{"compound": "Os2Si3 (osmium sesquisilicide)", "space_group": "P-4c2", "method": "DFT-r2SCAN", "volume per atom [Å³ per atom]": 14.0, "experiment": "volume 13.75 Å³/atom (diffraction)"}
{"compound": "TbTiVN4", "space_group": "Pna2_1", "method": "DFT-r2SCAN", "volume per atom [Å³ per atom]": 13.3}
{"compound": "HfTa2W4", "space_group": "R-3m", "system": "no spin", "method": "DFT-r2SCAN", "volume per atom [Å³ per atom]": 17.1}
{"compound": "Ir2TaGa", "space_group": "I4/mmm", "method": "DFT-PBEsol", "volume per atom [Å³ per atom]": 14.8}
{"compound": "NiGe3", "space_group": "P2_1", "method": "DFT-r2SCAN", "volume per atom [Å³ per atom]": 18.0}
{"compound": "Ga2CrO5", "space_group": "P2/m", "method": "r2SCAN+U", "volume per atom [Å³ per atom]": 10.6}
{"compound": "MgB2C2", "space_group": "Pnnm", "method": "r2SCAN+rVV10", "volume per atom [Å³ per atom]": 9.1}
{"compound": "SiSe3", "space_group": "P2_1/c", "method": "r2SCAN+rVV10", "volume per atom [Å³ per atom]": 26.8}
{"compound": "Cr4TcMn5H10", "space_group": "P4/m", "method": "DFT-r2SCAN", "volume per atom [Å³ per atom]": 7.8}
{"compound": "Fe11O16", "space_group": "Cc", "method": "r2SCAN+U", "volume per atom [Å³ per atom]": 10.9}
{"compound": "SbAs", "space_group": "Pnma", "method": "DFT-r2SCAN", "volume per atom [Å³ per atom]": 28.6, "experiment": "SbAs (R-3m): volume 25.35 Å³/atom (diffraction)"}
{"compound": "Ti2BC", "space_group": "Cmcm", "method": "DFT-r2SCAN", "volume per atom [Å³ per atom]": 10.5}
{"compound": "Mg2Ti3", "space_group": "C2/m", "system": "no spin", "method": "DFT-r2SCAN", "volume per atom [Å³ per atom]": 19.0}
{"compound": "half-Heusler LiMgBi", "method": "r2SCAN+rVV10", "volume per atom [Å³ per atom]": 25.5}
{"compound": "AgSbSe", "space_group": "P2_1/c", "method": "r2SCAN+rVV10", "volume per atom [Å³ per atom]": 25.9}
{"compound": "CsAgI2", "space_group": "Cmcm", "method": "DFT-r2SCAN", "volume per atom [Å³ per atom]": 41.6}
{"compound": "La2ZrO5", "space_group": "Pmmn", "method": "DFT-r2SCAN", "volume per atom [Å³ per atom]": 16.2}
{"compound": "Ni2O(OH)2", "space_group": "R-3m", "method": "HSE06+D3", "volume per atom [Å³ per atom]": 7.8}
{"compound": "NbO-type molybdenum mononitride", "method": "DFT-r2SCAN", "volume per atom [Å³ per atom]": 11.4, "experiment": "MoN (P63mc): volume 10.01 Å³/atom (diffraction)"}
{"compound": "RuWO4N", "space_group": "C2", "method": "r2SCAN+rVV10", "volume per atom [Å³ per atom]": 10.9}
{"compound": "Al4WO8", "space_group": "P2_1/c", "method": "DFT-HSE06", "volume per atom [Å³ per atom]": 9.0}
{"compound": "TiMnSi", "space_group": "Pnma", "method": "DFT-r2SCAN", "volume per atom [Å³ per atom]": 14.2}
{"compound": "Co2HfSnO6", "space_group": "Pmn2_1", "method": "r2SCAN+U+rVV10", "volume per atom [Å³ per atom]": 12.0}
{"compound": "NbMn4Al8", "space_group": "I4/mmm", "method": "DFT-PBEsol", "volume per atom [Å³ per atom]": 13.6}